trigonal Mg₂Cl₃Br [#156] was studied in PBE+D3(BJ), where its lattice constant a equals 3.676 Å, its lattice constant c equals 11.91 Å, its density equals 2.797 g/cm³ and its mean distance to the nearest neighbour equals 2.538 Å.

orthorhombic lead lanthanum niobium oxide (Pb₂LaNbO₆) [#25] was studied in rVV10, where its volume equals 18 Å³/atom.

Within DFT (PBEsol), orthorhombic lead tin titanium oxide (Pb₂SnTiO₆) [#38] (under biaxial strain of -0.5% in the (001) plane) is found to have a volume of 13 Å³/atom.

Within SevenNet-0 (machine-learned potential), monoclinic gallium aluminum phosphide (Ga₂AlP₃) [#9] is found to have a volume of 21 Å³/atom.

monoclinic magnesium zinc selenide (MgZnSe₂) [#8] was studied in DFT (PBEsol), where its hole mass (harmonic mean over directions) equals 0.365 m_e.

rhombohedral intermetallic TmSmFe₄Co₁₃ [#160] was studied in DFT (PBE), where its energy of formation equals -0.1 eV/atom.

Within r2SCAN meta-GGA, tetragonal indium gallium scandium nitride (InGa₅Sc₂N₈) [#111] is found to have an energy of formation of -0.8 eV/atom.

tetragonal barium strontium ruthenium oxide (BaSrRu₂O₆) [#123] was studied in LAK, where its density of states within about 0.2 eV of the Fermi level equals 0.260 states/eV per atom, its spin polarisation near the Fermi level equals -66.08 % and its largest spin moment on one atom equals 1.441 μB.

full-Heusler Co2ZrGa [Fm-3m] was studied in DFT (PBEsol) (remark: doubtful), where its density equals 8.668 g/cm³.

Within DFT (PBE), orthorhombic Cs₄HFBr₂ [#65] is found to have a lattice constant a of 11.78 Å, a lattice constant b of 12.43 Å, a lattice constant c of 4.174 Å, a density of 3.868 g/cm³, a mean distance to the nearest neighbour of 3.173 Å and a shortest distance from Cs to its first shell of neighbours of 2.933 Å.

Within DFT (PBEsol), Ti5NbN6 [P-3m1] (+2.25% uniaxial strain along [1-100]) is found to have a density of states within about 0.4 eV of the Fermi level of 0.432 states/eV per atom, an energy relative to the unstrained cell of 6.109 meV/atom and a uniaxial stress, positive in tension of 9.082 GPa.

Within DFT-LDA, monoclinic Ti₂N₂O [#9] (under biaxial strain of -2.4% in the (001) plane) is found to have a calculated smallest direct gap of 1.469 eV.

cubic CoMn₂O₄ (cobalt manganite) [#227] was studied in DFT (PBEsol) (remark: not the ground state; doubtful), where its energy of formation equals -1.4 eV/atom.

trigonal ZnGeN₂ (zinc germanium nitride) [#156] was studied in MACE-MPA-0 (machine-learned potential), where its energy of formation equals -0.1 eV/atom.

orthorhombic molybdenum rhenium sulfide (Mo₃ReS₈) [#25] (+0.5% [010] uniaxial strain) was studied in PBE+D3(BJ), where its lattice constant a equals 3.134 Å, its lattice constant b equals 12.10 Å, its lattice constant c equals 5.450 Å, its density equals 5.868 g/cm³, its mean distance to the nearest neighbour equals 2.393 Å and its shortest distance from Mo to its first shell of neighbours equals 2.398 Å.

Experimentally, LiNbO3 (R3c) at ambient pressure has a smallest direct gap of 4.12 eV (optical absorption). Within HSE06@PBE, paraelectric LiNbO3 [R-3c] (at 10 GPa) is found to have a calculated smallest direct gap of 4.734 eV.

trigonal intermetallic CoCu [#156] was studied in r2SCAN meta-GGA, where its net moment equals 0.9 μB/atom.

Within DFT-LDA, orthorhombic MgZnSeTe [#25] (remark: without LO-TO splitting) is found to have a top optical phonon of 294 cm-1.

Within PET-OMat-S (machine-learned potential), tetragonal chromium osmium oxide (CrOsO₆) [#127] (under biaxial strain of +0.5% in the (001) plane) is found to have an energy relative to the unstrained cell of 0.254 meV/atom and a mean in-plane stress, positive in tension of 1.017 GPa.

When unstrained AlN (wurtzite, P63mc) is measured, the band gap is 6.2 eV (300 K, direct). Within GW (G0W0 from PBE), 2H-aluminum nitride (+3% [112̄0] uniaxial strain) is found to have a calculated band gap of 5.6 eV.

Within DFT (PBEsol), Ti2MoN3 [I4/mmm] (at 4 GPa) is found to have a density of states within about 0.2 eV of the Fermi level of 0.518 states/eV per atom.

Within rVV10, trigonal vanadium hafnium tantalum carbide (VHfTaC₃) [#164] (-1.6% [0001] uniaxial strain) is found to have a density of states within about 0.4 eV of the Fermi level of 0.336 states/eV per atom.

tetragonal BaBiS₂F [#129] was studied in r2SCAN meta-GGA, where its hole mass (harmonic mean over directions) equals 0.648 m_e.

Within PET-MAD-S 1.6+D3(BJ) (machine-learned potential), monoclinic scandium indium nitride (Sc₃InN₄) [#12] (C2/m ordering, 42% unlike pairs) is found to have a volume of 12 Å³/atom.

trigonal Zn₂STe [#156] (under biaxial strain of -2.25% in the (112̄0) plane) was studied in PBE+D3(BJ), where its energy relative to the unstrained cell equals 8.245 meV/atom and its mean in-plane stress, positive in tension equals -2.379 GPa.

Within DFT (PBEsol), rhombohedral zinc scandium aluminum oxide (Zn₂ScAl₃O₈) [#166] is found to have a volume of 10 Å³/atom.

As measured, unstrained AlH3 (R-3c) has an optical gap of 3.72 eV (powder, UV-vis diffuse reflectance absorption edge). Within GW (G0W0 from PBE), rhombohedral AlH₃ (aluminum hydride) [#167] (+2% [0001] uniaxial strain) is found to have a calculated band gap of 4.1 eV.

Within PET-MAD-S 1.6 (machine-learned potential), trigonal sodium copper bromide (Na₂CuBr₃) [#164] (remark: doubtful: the cell is unstable against strain in DFT) is found to have an elastic constant C11 of -26.15 GPa, an elastic constant C12 of 99.17 GPa, an elastic constant C13 of 21.84 GPa, an elastic constant C33 of 49.33 GPa and an elastic constant C44 of -24.42 GPa.

Within PBE+D3(BJ), tetragonal PbF₄ (lead tetrafluoride) [#139] (remark: without LO-TO splitting) is found to have a top optical phonon of 581 cm-1.

Within DFT (PBE), rhombohedral manganese titanium tin oxide (MnTi₂SnO₆) [#146] (under biaxial strain of +1% in the (0001) plane) is found to have a largest spin moment on one atom of 4.397 μB.

Mo4Se3Te5 [Pm] (-2% biaxial strain in the (001) plane) was studied in DFT-LDA, where its calculated smallest direct gap equals 0.767 eV.

orthorhombic Na₂SiO₃ (sodium metasilicate) [#36] (under biaxial strain of -1% in the (010) plane) was studied in WC, where its mean electron mass equals 0.47 m_e.